First-principles data

## RhAlTi₂ [P4/mmm]
hybrid DFT (HSE06) results
C44: 79.17 GPa

## L12 Pd₃Co
DFT (PBEsol) results
magnetic moment per atom: 0.78 μ_B/atom
measured: Pd3Co (phase not stated): saturation moment per atom = 0.85 μB (extrapolated to 0 K and infinite field, magnetic induction)

## AlNb [P6₃/mmc]
DFT (PBEsol) results
N(E) within ~0.2 eV of E_F: 0.670 states/eV per atom
average Fermi velocity: 4.808 10⁵ m/s
directionally averaged bare plasma frequency: 5.331 eV
free-carrier plasma energy in the ab plane: 5.846 eV
intraband plasma energy for polarisation parallel to the c axis: 4.113 eV
bulk resistivity × MFP, directional mean: 10.00 10⁻¹⁶ Ω m²

## Cd₄SbAsCl₂ [I-4]
hybrid DFT (HSE06) results
mass density: 4.691 g/cm3
mean NN distance: 2.661 Å
lattice parameter a: 6.179 Å
cell parameter along the c axis: 13.30 Å
mean bond length between the Cl site and its 4 nearest neighbours: 2.854 Å

## SC16 gallium monoarsenide [Pa-3]
DFT (PBEsol) results
remark: without LO-TO splitting
highest phonon wavenumber at q = 0 (without LO–TO splitting): 248 cm-1
measured: GaAs (F-43m): highest zone-centre phonon = 269 cm⁻¹ (far-infrared ellipsometry)

## BiLuRa₂O₆ [Fm-3m]
PET-MAD-S 1.6 (machine-learned potential) results
cell volume per atom: 16.2 Å^3/atom

## tetragonal calcium wolframate
optB88-vdW results
cell volume per atom: 13.2 Å^3/atom
measured: volume = 13.02 Å³/atom (298 K, diffraction)

## AuSrBaSb [F-43m]
hybrid DFT (HSE06) results
cell volume per atom: 33.2 Å^3/atom

## Ta2PdAuAl2 [C2/m]
AM05 results
N(E) within ~0.2 eV of E_F: 0.579 states/eV per atom

## TaCuRhZn [I-4m2]
SevenNet-l3i5 (machine-learned potential) results
C44: 35.42 GPa
Poisson's ratio from the Hill-averaged bulk and shear moduli: 0.438
speed of sound (longitudinal, polycrystalline): 4.231 km s⁻¹
S-wave velocity of the polycrystalline material: 1.409 km s⁻¹
elastic Debye temperature θ_D: 196.1 K

## AuSr₂P [Fm-3m]
DFT (PBEsol) results
cell volume per atom: 25.4 Å^3/atom

## CaRhAl5 [P4/mmm]
DFT (LDA) results
cell volume per atom: 17.5 Å^3/atom